Simulation summary

N (P63/mmc) (at 1.5 GPa) was studied in HSE06+D3 (remark: doubtful: two programs disagree under rVV10), where its cell volume per atom equals 17.7 Å3/atom.

Within DFT (PBEsol), monoclinic ordered GaP₀.₃₇₅As₀.₅Sb₀.₁₂₅ (Pm, no. 6) is found to have a cell volume per atom of 22.3 Å3/atom.

Within HSE06 hybrid DFT, Mn2Fe2Ni (I4mm) (+0.5% uniaxial strain along [001]) is found to have a cell volume per atom of 14.2 Å3/atom.

cubic lanthanum aluminate was studied in DFT (PBEsol), where its cell volume per atom equals 10.7 Å3/atom. As measured, it has a volume of 11.11 Å³/atom (diffraction).

orthorhombic ordered Hg₀.₈Cd₀.₂Se₀.₄Te₀.₆ (Imm2, no. 44) (+1% isotropic strain within the (010) plane) was studied in Stillinger-Weber (force field), where its cell volume per atom equals 31.7 Å3/atom.

Within MS0, AgPdAu6 (I4/mmm) is found to have a cell volume per atom of 16.5 Å3/atom.

tetragonal intermetallic HfRhAu₂ (P4/mmm, no. 123) was studied in r2SCAN meta-GGA, where its E_f equals -0.49 eV atom⁻¹.

Within r2SCAN meta-GGA, cubic intermetallic NiCu₃ (Pm3̄m, no. 221) is found to have a dimensionless electron–phonon coupling λel-ph of 0.104 and an electron mean free path at 300 K of 27.95 nm.

Within LAK, trigonal intermetallic NbW₅ (P3̄m1, no. 164) is found to have a cell volume per atom of 16.8 Å3/atom.

tetragonal dihafnium silicide (Hf₂Si) (I4/mcm, no. 140) was studied in DFT (PBEsol), where its frequency of the lowest Γ-point optical mode (negative values denote imaginary frequencies) equals 108.2 1/cm.

Within r2SCAN+SOC, antiperovskite tetramanganese nitride (+1.5% [001] uniaxial strain, lateral dimensions fixed) is found to have a DOS within ~0.2 eV of EF of 0.858 states/eV per atom, a largest on-site spin moment of 3.906 Bohr magnetons and a largest orbital moment magnitude on any atom of 0.004 Bohr magnetons. Experimentally, unstrained Mn4N (ε, Pm-3m) has an ordered moment of 3.85 μB (for Mn, 77 K, corner site Mn I (0,0,0), neutron diffraction).

rhombohedral ordered Cd₀.₈Zn₀.₂S₀.₂Te₀.₈ (R3m, no. 160) (-0.5% isotropic strain within the (112̄0) plane) was studied in Stillinger-Weber (force field), where its energy difference ΔE with respect to the unstrained lattice equals 0.424 meV atom⁻¹ and its mean in-plane stress σ∥ (positive = tensile) equals -0.439 GPa.

tetragonal intermetallic Cu₃Ag (I4/mmm, no. 139) (same cell size and shape as Pd₃Ag) was studied in optB86b-vdW, where its DOS within ~0.2 eV of EF equals 0.316 states/eV per atom and its average Fermi velocity equals 10.70 10⁵ m/s.

Within BEEF-vdW, monoclinic HfSnS₂Se₂ (Pm, no. 6) is found to have an E_f of -0.89 eV atom⁻¹.

Within r2SCAN+rVV10, MgSn2 (R-3m) is found to have a DOS within ~0.2 eV of EF of 0.286 states/eV per atom and an average Fermi velocity of 8.300 10⁵ m/s.

trigonal GeGaSbSe (P3m1, no. 156) was studied in rev-vdW-DF2, where its frequency of the lowest Γ-point optical mode (negative values denote imaginary frequencies) equals 48.29 1/cm.

Within r2SCAN+D3(BJ), KRbNaBiF6 (F-43m) (remark: doubtful: it includes the strain energy of another functional's geometry) is found to have an E_f of -2.83 eV atom⁻¹.

monoclinic K₂Na₂GeO₄ (C2/m, no. 12) was studied in r2SCAN50, where its calculated Eg^dir equals 5.249 eV.

cubic tin fluoride (SnF₃) (Fm3̄m, no. 225) was studied in rSCAN (remark: doubtful: it includes the strain energy of another functional's geometry), where its E_f equals -2.59 eV atom⁻¹.

hexagonal ordered LaTe₀.₅S₀.₅ (P6₃/mmc, no. 194) was studied in DFT (PBEsol), where its bulk modulus K equals 73 GPa.

orthorhombic ordered Cd₀.₇₅Zn₀.₂₅Te₀.₇₅S₀.₂₅ (Pmm2, no. 25) ([001] axis strained uniaxially by -1%) was studied in r2SCAN meta-GGA (remark: without LO-TO splitting), where its highest-frequency Γ mode without LO–TO splitting equals 258 1/cm.

orthorhombic Cs₂MgICl₃ (Immm, no. 71) was studied in HSE06 hybrid DFT, where its calculated E_gap equals 4.95 eV.

Within r2SCAN meta-GGA, orthorhombic intermetallic W₂Ag (Fmmm, no. 69) is found to have an E_f of 0.47 eV atom⁻¹.

Within DFT (PBEsol), tetragonal palladium boride (PdB) (P4/nmm, no. 129) is found to have an electron-phonon resistivity at 300 K of 11.5 uOhm cm.